formula; space group; case; functional; remark; result; lab value
ordered WSe₀.₂₅Te₁.₇₅; Pm; ε_biax = +1.5% in the (001) plane; PBE+D3(BJ); -; volume per atom 24.4 Å^3/atom; -
InGaPSb; R3m; +2.25% uniaxial strain along [0001]; GGA-PBEsol; -; "a-axis length 4.186 angstrom; unit-cell parameter c 21.60 angstrom; mass density 5.126 g/cc; mean NN distance 2.564 angstrom; minimum first-shell distance around In 2.556 angstrom; longest In bond length in the first coordination shell 2.739 angstrom"; -
Cs₂Tl₂I₃Cl₃; R3m; ε_biax = +1% in the (0001) plane; GGA-PBEsol; -; "direction-averaged hole mass m_h (harmonic mean) 0.673 m0; strain energy E_s 0.425 meV/atom; mean in-plane normal stress in the tension-positive convention 0.213 GPa"; -
SnSi₂; Imm2; -; HSE06@PBE; -; calculated band gap 0.76 eV; -
Ba₂SbTaO₆; P4/mmm; -; SevenNet-0 (machine-learned potential); without LO-TO splitting; top zone-centre optical mode 564 cm-1; -
CdHgSSe; R3m; -; HSE; -; calculated band gap 0.46 eV; -
GeCSi₂O₈; C2; -; GGA-PBE; -; direction-averaged hole mass m_h (harmonic mean) 2.790 m0; -
TaVO5; Pmn21; -; PET-OMat-S (machine-learned potential); -; volume per atom 13.4 Å^3/atom; TaVO5 (Pnma): volume 16.19 Å³/atom (diffraction)
Fe₂Co₃Ni₃; P4mm; -; GGA-PBE; -; magnetization M 1.50 μB/atom; -
W₂Mo₂SSe₇; P3m1; ε_biax = -1.5% in the (0001) plane; PBE+D3(BJ); -; calculated minimum direct band gap 1.422 eV; -
PbCdS₂; P3m1; -; mBJ; -; calculated minimum direct band gap 2.748 eV; -
SiSe2; P3121; -0.5% biaxial strain in the (0001) plane; PBE0; -; calculated minimum direct band gap 3.143 eV; -
SnGe3Se2S2; Pm; -1.5% biaxial strain in the (001) plane; PW91; -; calculated minimum direct band gap 0.880 eV; -
Pb2ZrSnO6; R3m; -; GGA-PBE; doubtful: it includes the strain energy of another functional's geometry; energy relative to the P4/mmm phase -44.51 meV/atom; -
WFePtNi; P4mm; -; GGA-PBE; -; ΔH_f -0.09 eV/atom; -
MgAg₂In; Fm-3m; -4.5% strain along [111], no Poisson relaxation; PBE+D3; doubtful; strain energy E_s 17.94 meV/atom; -
Ca2In2O5; C2/c; -; DFT-LDA; -; volume per atom 13.2 Å^3/atom; -
KYTi₂O₆; I-42m; in the unit cell of KYSn₂O₆; GGA-PBEsol; -; "mean NN distance 2.140 angstrom; ⟨d⟩ from the Ti site to its 6 NNs 2.036 angstrom"; -
TiNiSi₂; P4/mmm; -; PET-OMat-S (machine-learned potential); -; lowest zone-center optical phonon frequency (negative if imaginary) 84.29 cm-1; -
In₃P₂Sb; Imm2; shear strain of +4.5% between the [010] and [100] directions; GGA-PBEsol; -; "mean NN distance 2.588 angstrom; minimum first-shell distance around P 2.551 angstrom; longest P bond length in the first coordination shell 2.581 angstrom"; -
InGa₅N₆; Cm; ε_biax = +1.5% in the (001) plane; PET-OMAD-S (machine-learned potential); -; "strain energy E_s 4.914 meV/atom; mean in-plane normal stress in the tension-positive convention 4.314 GPa"; -
HfGe₂TaO₈; C222; -; LAK; doubtful: it includes the strain energy of another functional's geometry; ΔH_f -2.54 eV/atom; -
LaReZn₂; P4/mmm; -; r²SCAN; doubtful; mean density of states in a window of roughly ±0.2 eV centred on E_F 0.510 states/eV per atom; -
Zr₂Ni; I4/mcm; at p = 6 GPa; GGA-PBEsol; -; "a-axis length 6.342 angstrom; unit-cell parameter c 5.057 angstrom; mass density 7.874 g/cc; mean NN distance 2.637 angstrom; minimum first-shell distance around Zr 2.692 angstrom; longest Zr bond length in the first coordination shell 3.361 angstrom"; "Zr2Ni (CuAl2 (C16) type, I4/mcm) at ambient pressure: a = 6.483, c = 5.267 Å (298 K); Zr2Ni (I4/mcm) at ambient pressure: density 7.234 g/cm³ (single crystal, 293 K)"
tungsten phosphide; P-6m2; -; GGA-PBE; without LO-TO splitting; top zone-centre optical mode 393 cm-1; -
SrBaRu₂O₆; Fm-3m; ε_biax = -1.5% in the (001) plane; AM05; -; "mean density of states in a window of roughly ±0.2 eV centred on E_F 0.655 states/eV per atom; electron spin polarization in an energy window around E_F 12.48 %"; -
Pb₂Mn₃O₈; R-3m; -; PBE+U; -; volume per atom 14.1 Å^3/atom; -
Sc₂InAlN₄; C2/m; uniaxial strain ε = +0.8% along [100]; PET-OMat-S (machine-learned potential); -; volume per atom 11.2 Å^3/atom; -
ZrW2; Fd-3m; +2.4% uniaxial strain along [111]; GGA-PBEsol; -; volume per atom 18.3 Å^3/atom; unstrained ZrW2 (Fd-3m): volume 18.40 Å³/atom (diffraction)
Sr₂HfTiO₆; Pmm2; -; GGA-PBEsol; doubtful; direction-averaged hole mass m_h (harmonic mean) 1.317 m0; -
Cu₂InGaO₄; P-3m1; -; GGA-PBEsol; -; effective mass of electrons 0.46 m0; -
high quartz (silica); -; ε_biax = +1.5% in the (10-10) plane; GGA-PBE; -; mean in-plane normal stress in the tension-positive convention 3.108 GPa; -